Calculated properties

Within r2SCAN, from the optical spectrum, rhodium monotelluride in R-3m is found to have an intraband plasma energy ħω_p of 4.64 eV. ordered Sn<sub>0.5</sub>Ge<sub>0.5</sub>Te in Cc was studied in AMSET without the carriers' screening of phonons (r2SCAN's bands fitted to HSE06's, with spin-orbit coupling), where its Seebeck coefficient calculated with AMSET at 900 K and a hole concentration of 10¹⁹ cm⁻³ equals 383 μV K⁻¹, its inverse hole lifetime due to polar phonons in the impurity-free crystal at 900 K equals 71.5 per ps, its Fröhlich scattering fraction for holes in the impurity-free crystal at 900 K equals 57 % and its hole conductivity σ<sub>p</sub> from AMSET (10¹⁹ holes/cm³, 900 K) equals 87 S/cm. ordered Rb<sub>0.5</sub>Na<sub>0.5</sub>NbSe<sub>2</sub> in P-3m1 was studied in r2SCAN+rVV10, without spin-orbit coupling, over all directions, where its electron effective mass m* equals 0.97 m_e. K4MgP14 in P1 (temperature: 300) was studied in r2SCAN, where its κ<sub>L</sub> along c at 300 K (r2SCAN-BTE) equals 0.28 W/(m K). Within r2SCAN with the coupling to phonons, NbZrC in P4/nmm (spin-orbit: if heavy) is found to have a Sommerfeld coefficient γ (r2SCAN, SOC-corrected where applicable) of 8.32 mJ/(mol K²). potassium triselenide in Cmce was studied in r2SCAN, where its ρ<sub>calc</sub> equals 3.71 g/cm^3, its energy relative to competing phases equals 91 meV atom⁻¹ and its atomisation energy per atom equals 2.72 eV atom⁻¹. Measurements on K2Se3 (Cmc21) find a density of 3.31 g/cm³ (directly measured, not X-ray density). Within r2SCAN, silica in I-43m is found to have a hydrostatic charge constant (d<sub>h</sub>) of 0.0 pC/N, a largest shear piezoelectric strain constant of 4.9 pC/N and a highest piezoelectric coupling k² for thickness-shear vibration of 1.7 %. Within r2SCAN, orthorhombic YF3 in Pnma is found to have a volume per atom of 12.0 A^3/atom. In the lab, YF3 (Pnma) shows a volume of 11.95 Å³/atom (diffraction). Within r2SCAN with the coupling to phonons, ThRuAsO in P4/nmm is found to have an electronic specific heat coefficient γ calculated with r2SCAN of 10.65 mJ/(mol K²). Within r2SCAN, Co<sub>5</sub>FeW<sub>3</sub>Ti<sub>3</sub>CaNa<sub>2</sub>As<sub>9</sub> in Cm is found to have a formation energy of -0.54 eV atom⁻¹. Within r2SCAN+rVV10, Sn<sub>3</sub>As<sub>3</sub>P in I2<sub>1</sub>3 is found to have a net spin moment of 0.00 μ_B/atom. Cu<sub>2</sub>AsO<sub>4</sub> in P-1 (temperature: 300) was studied in r2SCAN+U (remark: without scattering by spins), where its r2SCAN+U Boltzmann-transport lattice thermal conductivity κ<sub>l</sub> along the highest-κ direction at 300 K equals 1.44 W/(m K), its r2SCAN+U BTE mean phonon thermal conductivity at 300 K neglecting phonon-isotope scattering equals 1.07 W/(m K), its a-axis lattice thermal conductivity κ<sub>lat</sub> at 300 K (r2SCAN+U, phonon BTE) equals 1.19 W/(m K), its κ<sub>lat</sub>,b (300 K, BTE, r²SCAN+U) equals 0.99 W/(m K) and its phonon thermal conductivity in the c direction at 300 K from the BTE with r2SCAN+U force constants equals 0.95 W/(m K). Within r2SCAN with the coupling to phonons, ZrSc<sub>2</sub>C<sub>4</sub> in P4/mmm (spin-orbit: if heavy) is found to have a Sommerfeld coefficient γ (r2SCAN, SOC-corrected where applicable) of 7.40 mJ/(mol K²). lithium calcium phosphate in P31c was studied in r2SCAN, where its electronic part of the relative permittivity at the r²SCAN level equals 2.67. ScCaAsF<sub>2</sub> in P3m1 was studied in HSEsol (remark: without LO-TO splitting), where its highest Γ-point phonon frequency equals 356 cm-1. Ac<sub>4</sub>AsS<sub>3</sub> in C2/m was studied in r2SCAN, where its ρ<sub>calc</sub> equals 7.56 g/cm^3, its energy relative to competing phases equals -1 meV atom⁻¹, its atomisation energy per atom equals 5.42 eV atom⁻¹ and its N(E<sub>F</sub>) equals 0.42 per eV per atom. a (110)-oriented Bi<sub>2</sub>SrO<sub>4</sub> surface in C2/c was studied in r2SCAN+rVV10, where its E<sub>surf</sub> equals 0.46 J/m². delafossite CuAlO2 in R-3m (temperature: 300) was studied in Boltzmann equation in r2SCAN+U, where its mean phonon Γ/ω at 300 K (r2SCAN+U BTE) equals 1.82 % and its wave-like tunneling fraction of the lattice thermal conductivity at 300 K from the Boltzmann transport equation with r2SCAN+U equals 0.29 %. zirconium vanadate in C2/c was studied in r2SCAN, where its net spin moment equals 0.00 μ_B/atom. AlMoB<sub>2</sub>O<sub>6</sub> in R-3 was studied in r2SCAN+U, where its calculated min. direct gap equals 4.44 eV and its calculated E<sub>g</sub>^SOC equals 4.29 eV. Within r2SCAN, SrVO3 in C2221 is found to have a modulus of elasticity in shear of 65 GPa and a tensile modulus of 170 GPa. Measurements on SrVO3 (Pm-3m) find a shear modulus of 90 GPa and a Young's modulus of 224 GPa. SnHgLi<sub>2</sub>Se<sub>4</sub> in I-42m (temperature: 300) was studied in Boltzmann equation in PET-MAD, on a structure that the potential relaxed and DFT didn't, where its average lattice thermal conductivity at 300 K from the Boltzmann transport equation with a machine-learned potential equals 2.41 W/(m K), its mean lattice contribution to the thermal conductivity at 300 K with all elements monoisotopic (Boltzmann equation, machine-learnt potential) equals 2.45 W/(m K), its MLIP-predicted mean relative line width of the phonon modes at 300 K from the Peierls-Boltzmann equation equals 2.48 %, its coherence (tunnelling) conductivity normalised to total κ<sub>L</sub> at 300 K (BTE, MLIP force constants) equals 2.55 %, its relative weight of the four-phonon channel in the scattering of phonons that carry heat, from MLIP-based Boltzmann transport at 300 K equals 22.8 % and its phonon mean free path at 50% cumulative lattice thermal conductivity at 300 K (BTE, machine-learning potential) equals 80.9 nm. Within r2SCAN+rVV10, BiY<sub>3</sub>Te<sub>2</sub> in Immm is found to have a net spin moment of 0.00 μ_B/atom. Au2Cd3 in P-3m1 was studied in r2SCAN+rVV10, where its current spin polarization P (majority minus minority) equals 0.00 %, its rms Fermi velocity equals 11.66 10⁵ m/s, its ħω_p (minimum over directions) equals 7.16 eV, its resistivity–mean free path product equals 10.9 10⁻¹⁶ Ω m², its ρ<sub>0λ</sub> along the optimal transport axis equals 10.7 10⁻¹⁶ Ω m² and its ρλ figure of merit along the least favorable axis equals 11.3 10⁻¹⁶ Ω m².